[SevenNet-l3i5+D3(BJ) (machine-learned potential)] HfS2 (space group R-3m, no. 166), +0.5% uniaxial deformation along [0001]: V/N = 22.2 Å³ per atom
[DFT-PBEsol] MoPt2Ni2 (space group C2/m, no. 12): computed energy band gap = 0.00 eV
[DFT-PBEsol] ZrGa7 (space group Fm-3m, no. 225): lowest ω_opt(Γ) (< 0 if imaginary) = -25.29 cm-1
[DFT (r2SCAN)] hexagonal CrSi2, -3.6% axial strain along [0001] at fixed cross-section: average nearest-neighbour interatomic distance = 2.389 Å, shortest center-to-vertex distance in the Cr coordination polyhedron = 2.390 Å, first-shell Cr bond distance (max.) = 2.523 Å
[hybrid DFT (HSE06)] Ge7C (space group Pm, no. 6): density of electronic states g(E) within roughly 0.2 eV on either side of the Fermi level = 0.043 states/eV per atom, G_VRH = 62.91 GPa, Hill-averaged Young's modulus = 151.2 GPa, isotropic Poisson ratio (VRH) = 0.202, theoretical Vickers hardness (H_v, empirical model) = 9.499 GPa, polycrystalline longitudinal elastic wave velocity v_l = 5.558 km/s
[DFT-PBEsol] Mg2Hg2SSe3 (space group P3m1, no. 156): elastic constant C33 = 78.24 GPa, elastic constant C44 = 11.87 GPa, isotropic Poisson ratio (VRH) = 0.373, polycrystalline longitudinal elastic wave velocity v_l = 3.539 km/s, polycrystalline shear wave velocity = 1.591 km/s, Debye temperature from elastic constants = 178.9 K
[DFT-PBEsol] Zr2TiPt3GeSi2 (space group Imm2, no. 44): computed energy band gap = 1.19 eV
[MACE-MPA-0+D3(BJ) (machine-learned potential)] InGaS3 (space group Cmc21, no. 36), -3% axial strain along [100] at fixed cross-section: strain energy E_s = 7.685 meV per atom, axial stress under uniaxial loading (tensile positive) = -3.879 GPa
[vdW-DF] TiAuZn2 (space group F-43m): density of electronic states g(E) within roughly 0.2 eV on either side of the Fermi level = 0.553 states/eV per atom, avg. Fermi velocity v_F = 3.676 10⁵ m/s
[HSE12s+SOC] RuPtO4 (space group Cmmm, no. 65): K_0 = 302 GPa
[PET-OMAD-S (machine-learned potential)] MoSi2-type Ti2Pd (space group I4/mmm, no. 139): V/N = 15.5 Å³ per atom [experimental value: volume 16.00 Å³/atom (diffraction)]
[r2SCAN+D3(BJ)] H2HgF4 (space group C2/m, no. 12), at 1.5 gigapascals: V/N = 10.8 Å³ per atom
[AFQMC] BSH (space group P21/m, no. 11): E_coh = 4.088 eV atom⁻¹
[DFT-PBEsol] BaSr3Cl8 (space group Pm-3m, no. 221): CBM effective mass = 0.58 mₑ
[DFT (r2SCAN)] Ag2YBiTe4 (space group P2/m, no. 10): V/N = 29.5 Å³ per atom
[DFT-PBEsol] InGa3Al4N8 (space group R3m, no. 160) (remark: doubtful): total (electronic + ionic) dielectric constant = 9.9
[DFT (r2SCAN)] Hg2Cd2SeTe3 (space group Fmm2): Debye temperature from elastic constants = 149.6 K
[DFT (LDA)] MnPt (space group Pmma): density of electronic states g(E) within roughly 0.4 eV on either side of the Fermi level = 0.745 states/eV per atom, maximum site-projected spin moment = 3.056 Bohr magnetons [experimental value: MnPt (tetragonal, P4/mmm): ordered moment 4.3 μB (for Mn, 290 K)]
[Stillinger-Weber (force field)] Hg3ZnSeTe3 (space group Pmm2, no. 25), under biaxial strain of +2.4% in the (001) plane (remark: without LO-TO splitting): highest-frequency Γ mode without LO–TO splitting = 253 cm-1
[r2SCAN+D3(BJ)-ATM] tetragonal LiYO2: CBM effective mass = 0.49 mₑ
[hybrid DFT (HSE06)] Ca3Mn2O5 (space group Immm, no. 71): V/N = 12.5 Å³ per atom
[PET-MAD-S 1.6 (machine-learned potential)] AgLaPtAu (space group R3m, no. 160): formation energy per atom = -0.66 eV atom⁻¹
[r2SCAN+D3(BJ)-ATM] MgAg2SnS4 (space group P-42m, no. 111): formation energy per atom = -0.70 eV atom⁻¹
[DFT (r2SCAN)] Sr2ZnBi2 (space group Cmc21, no. 36) (remark: without LO-TO splitting): highest-frequency Γ mode without LO–TO splitting = 152 cm-1
[OFR2] ZrNbAl4 (space group F-43m, no. 216): formation energy per atom = -0.45 eV atom⁻¹
[optPBE-vdW] InAl2B2N5 (space group Imm2, no. 44): Debye temperature from elastic constants = 817.3 K
[DFT (LDA)] hcp Ag (space group P63/mmc): lowest ω_opt(Γ) (< 0 if imaginary) = 71.11 cm-1
[hybrid DFT (HSE06)] CaMgIn2 (space group Fm-3m, no. 225): computed energy band gap = 0.00 eV
[MS1] Hf3S (space group R-3c): computed energy band gap = 0.00 eV
[DFT (r2SCAN)] Zn2SnSiAs4 (space group I-4, no. 82): density ρ = 5.137 g/cm^3, average nearest-neighbour interatomic distance = 2.426 Å, lattice parameter along the a axis = 5.732 Å, c lattice constant = 11.36 Å, mean radius of the first coordination shell around the arsenic site = 2.374 Å
[r2SCAN+rVV10] PbMnBr2I2 (space group C2/m): total magnetic moment per atom = 0.83 μ_B/atom
[DFT (r2SCAN)] Fe6Ga2C (space group P4/mmm, no. 123): density of electronic states g(E) within roughly 0.2 eV on either side of the Fermi level = 0.599 states/eV per atom, electron spin polarization in an energy window around E_F = -31.21 %, maximum site-projected spin moment = 2.755 Bohr magnetons